First-principles data

Formula & Space group & Case & Theory & Remark & Result & experiment \\
\hline
Y4ScSi3 & I4/mcm & - & r²SCAN & the magnetic order is undecided & largest site-resolved magnetic moment 0.33 μB; spontaneous magnetization 0.12 T; unsigned degree of spin polarisation at E$_F$ 32 % & - \\
InGaTeO6 & P321 & - & the study of doping limits (r²SCAN, against HSE06's band edges) & - & lowest Fermi level attainable by p-type doping, referenced to the VBM 1.75 eV; n-type pinning energy below the CBM -1.17 eV & - \\
2H delafossite YCuO$_2$ & - & - & r²SCAN+U & - & heat of formation -2.67 eV atom⁻¹ & - \\
Ba2WO5 & Pnma & - & r²SCAN & - & G 48 GPa; elastic modulus 122 GPa & - \\
Zr$_4$SiC$_3$ & P6$_3$/mmc, no. 194 & - & r²SCAN & - & bulk modulus B 186 GPa & - \\
Ba$_7$Pb(O$_2$)$_8$ & I4/mmm, no. 139 & - & HSE06 & - & magnetization M 0.00 μB/atom & - \\
HgZnBr4 & I-4 & Se on Br's site & the study of a defect (r²SCAN+rVV10, along one configuration coordinate) & - & RT width of the acceptor PL band 0.35 eV; Huang-Rhys factor of the defect 16.4 & - \\
RbScF$_4$ & Cmcm, no. 63 & - & r²SCAN & - & ε$_∞$ (r2SCAN) 2.08 & - \\
chalcopyrite silver aluminium sulfide & I$\bar{4}$2d, no. 122 & - & HSE06 & - & V/N 21.4 Å3/atom & volume 20.80 Å³/atom (diffraction) \\
Rh$_5$Pd$_3$Sn$_2$ & R$\bar{3}$m, no. 166 & - & r²SCAN & - & calculated bandgap 0.00 eV & - \\
antiperovskite Ni$_3$GaN(310) & - & non-spin-polarized & r²SCAN & - & workfunction 4.79 eV & - \\
YBi$_{11}$W$_4$Te$_4$O$_{42}$ & P1, no. 1 & neutral oxygen-site vacancy, O-rich regime & r²SCAN+U & - & defect formation enthalpy ΔH$_f$ 1.67 eV & - \\
Cs$_2$PbTe$_2$ & Ibam, no. 72 & - & HSE06 & - & calculated smallest direct gap 2.16 eV; calculated E$_g$ (with SOC) 1.80 eV & - \\
ordered Mg$_{0.5}$Cd$_{0.5}$S(02$\bar{2}$1) & R32, no. 155 & - & r²SCAN & - & surface energy σ 0.36 J m⁻² & - \\
MnNi(100) & P2$_1$/m, no. 11 & - & r²SCAN & - & surface energy σ 1.95 J m⁻² & - \\
Zn$_2$PI & Pna2$_1$, no. 33 & - & r²SCAN+rVV10 & - & heat of formation -0.43 eV atom⁻¹ & - \\